DFT-HSE06 run on NbSiO4 in I41/amd finished: calculated direct band gap = 2.58 eV
r²SCAN+U run on Sr₂CuF₆ in Cmce, #64 finished: crystal density = 4.88 g/cm3, energy relative to competing phases = 36 meV atom⁻¹; vs observed: Sr2CuF6 (P-4b2): density = 4.36 g/cm³ (X-ray density, X-ray powder diffraction)
DFT-HSE06 run on NaCuO in I4/mmm, #139 finished: calculated bandgap = 2.69 eV
DFT-r2SCAN run on LaFe₁₂B₆ in R-3m, #166 finished: formation energy from the elements = -0.16 eV per atom
r²SCAN+rVV10 run on C6H14N4 in P21/c, (011) surface finished: E_surf = 0.15 J/m²
DFT-r2SCAN run on Sr2Zn3Si in Imm2 finished: atomic volume = 24.3 Å^3/atom
DFT-r2SCAN run on cobalt distannide in I4/mcm, #140 finished: formation energy from the elements = 0.11 eV per atom
r²SCAN0 run on HfMoO₄ in Cmmm, #65 finished: calculated direct band gap = 2.55 eV, crystal density = 7.87 g/cm3, energy relative to competing phases = 55 meV atom⁻¹
r²SCAN+U run on NdCu₃Fe₄O₁₂ in Im-3, #204 finished: energy gain ΔE of the spin-spiral (SS) state vs. the lowest collinear state = 0.0 meV per magnetic atom, fraction of the spin-twist energy cost canceled by competing exchange interactions = 15 %, departure from collinearity between the closest mutually rotated neighbouring moments in the spiral = 0.00 degrees, magnitude of the spin-spiral wave vector q = 0 ° per nm
DFT-r2SCAN run on Fe6Co in R-3m, (20-25) surface finished: E_surf = 2.78 J/m²
DFT-r2SCAN run on Ti₄GeN₃(10-11) surface in P6₃/mmc, #194 finished: E_surf = 1.84 J/m²
TASK run on Li₂BeSiS₄ in I-4, #82 finished: excess of the minimum direct energy gap over Eg (DFT, TASK functional) = 0.00 eV
DFT-r2SCAN run on SrCa₄(PO₄)₃F in P2₁/m, #11 finished: crystal density = 3.41 g/cm3, energy relative to competing phases = 3 meV atom⁻¹, crystal binding energy relative to isolated atoms = 5.89 eV per atom
DFT-r2SCAN run on Cr₂Re in Fd-3m, #227 finished: shear modulus = 118 GPa, Young modulus = 316 GPa
DFT-r2SCAN run on NaAlS₂ in I-42d, #122 finished: net spin moment = 0.00 μ_B/atom
PBEsol+DMFT at 600 K with a fixed double counting run on L21 Ni₂MnIn finished: magnetic-ion contribution to the states at the poorer edge of the DMFT gap (0 if there is no gap or a wide band sets it) = 0.00 %
DFT-r2SCAN run on Hg4SiS6 in Cc finished: shear modulus = 18 GPa, Young modulus = 46 GPa
DFT-r2SCAN run on TiTaAlC in P6₃mc, #186 finished: incompressibility = 178 GPa
DFT-r2SCAN run on GaAlAsP in R3m, #160 finished: formation energy from the elements = -0.57 eV per atom
r²SCAN+rVV10 run on Pb₂TiO(SeO₃)₂ClF in P2₁, #4 finished: shear modulus = 28 GPa, Young modulus = 71 GPa
DFT-r2SCAN run on ScIrO₄ in P2₁/c, #14 finished: shear modulus = 74 GPa, Young modulus = 196 GPa
DFT-r2SCAN run on C15 LaRh₂(331) surface finished: E_surf = 1.56 J/m²
r²SCAN+rVV10 run on β-silicon nitride in P6₃/m, #176 finished: net spin moment = 0.00 μ_B/atom
DFT-r2SCAN run on Zr₃TiFe₈(01-12) surface in R3m, #160 finished: E_surf = 2.45 J/m²
DFT-r2SCAN run on Mg₅Si₂O₈F₂ in P2₁/c, #14 finished: incompressibility = 125 GPa
DFT-r2SCAN run on ZrFe3Ge2 in P6/mmm finished: formation energy from the elements = -0.27 eV per atom
DFT-r2SCAN run on Ta₂WOs in Fm-3m, #225 finished: incompressibility = 287 GPa
DFT-r2SCAN run on zircon scandium vanadate finished: formation energy from the elements = -3.14 eV per atom
DFT-r2SCAN run on La₂Rh₅B₄(011) surface in Fmmm, #69 finished: E_surf = 1.73 J/m²
DFT-r2SCAN run on rock-salt rubidium fluoride in Fm-3m, #225 finished: atomic volume = 22.4 Å^3/atom; vs observed: volume = 22.43 Å³/atom (diffraction)
DFT-r2SCAN run on CaAu₆Bi₂(01-11) surface in P3m1, #156 finished: E_surf = 0.68 J/m²
r²SCAN+rVV10 run on ilmenite-type lithium metaarsenate in R-3, #148 finished: atomic volume = 9.3 Å^3/atom; vs observed: volume = 9.48 Å³/atom (diffraction)